{"formula": "YbNbSiO5", "sg": "P-1", "xc": "r2SCAN", "theoretical band gap [eV]": 0.0}
{"formula": "Ca2Ge", "sg": "Fm-3m", "xc": "r2SCAN", "theoretical band gap [eV]": 0.8}
{"formula": "BaBiLuO₆Sr", "sg": "Pc, No. 7", "xc": "r²SCANh", "theoretical band gap [eV]": 3.4}
{"formula": "Ti16Os3Cu3Te2", "sg": "C2/m", "xc": "HSE06+D3", "theoretical band gap [eV]": 0.0}
{"formula": "lanthanum borate", "sg": "R3m, No. 160", "xc": "HSE06", "theoretical band gap [eV]": 5.7}
{"formula": "magnesium selenide", "sg": "P4₂/mnm, No. 136", "xc": "DD-RSH-CAM with spin-orbit coupling", "theoretical band gap [eV]": 4.5, "experimental value": "MgSe (zinc blende, F-43m): band gap 4.05 eV (300 K)"}
{"formula": "barium chloride", "sg": "I4₁/amd, No. 141", "xc": "DD-RSH-CAM with spin-orbit coupling", "theoretical band gap [eV]": 9.4}
{"formula": "O₄RuW", "sg": "I4₁md, No. 109", "xc": "r²SCAN+U", "theoretical band gap [eV]": 0.3}
{"formula": "La₄O₉Y₂", "sg": "C2/m, No. 12", "xc": "HSE06", "theoretical band gap [eV]": 5.0}
{"formula": "CuMn2AlTe4", "sg": "I-42m", "xc": "HSE06", "theoretical band gap [eV]": 2.4}
{"formula": "O₆Sc₂SnZr", "sg": "R3, No. 146", "xc": "HSE06", "theoretical band gap [eV]": 3.3}
{"formula": "Al₂O₅Si", "sg": "C2/c, No. 15", "xc": "an optimally tuned hybrid", "theoretical band gap [eV]": 9.7, "experimental value": "Al2O5Si (Pnma): band gap 9.1 eV (single crystal, XPS valence edge plus core-level electron energy loss onset)"}
{"formula": "O'3-NaNiO2", "sg": "C2/m", "xc": "HSE06", "theoretical band gap [eV]": 2.0}
{"formula": "B2O3", "sg": "Cc", "xc": "HSE06", "theoretical band gap [eV]": 10.3, "experimental value": "B2O3 (amorphous): optical gap 7.2 eV (UV absorption edge)"}
{"formula": "Ca₂MnO₆Ta", "sg": "P2₁/c, No. 14", "xc": "r2SCAN", "theoretical band gap [eV]": 0.1}
{"formula": "BiC₃Pd₅", "sg": "P3̄m1, No. 164", "xc": "r2SCAN", "theoretical band gap [eV]": 0.0}
{"formula": "CoFeSiTi₂", "sg": "P4/nmm, No. 129", "xc": "r2SCAN", "theoretical band gap [eV]": 0.0}
{"formula": "B₈Fe₂Ru₁₈Ti₉", "sg": "P4/mbm, No. 127", "xc": "r2SCAN", "theoretical band gap [eV]": 0.0}
{"formula": "SrCa4O5", "sg": "I4/m", "xc": "r2SCAN", "theoretical band gap [eV]": 4.1}
{"formula": "C₃Sc₄", "sg": "I4̄3d, No. 220", "xc": "HSE06", "theoretical band gap [eV]": 1.0}
{"formula": "Cu3In2Sb4", "sg": "Pbca", "xc": "r²SCAN+rVV10", "theoretical band gap [eV]": 0.0}
{"formula": "HBO2", "sg": "Iba2", "xc": "r²SCAN+rVV10", "theoretical band gap [eV]": 8.1}
{"formula": "MnO₆SnV", "sg": "P312, No. 149", "xc": "r²SCAN+U+rVV10", "theoretical band gap [eV]": 0.6}
{"formula": "AlCo₃Zr₂", "sg": "R3̄m, No. 166", "xc": "r2SCAN", "theoretical band gap [eV]": 0.0}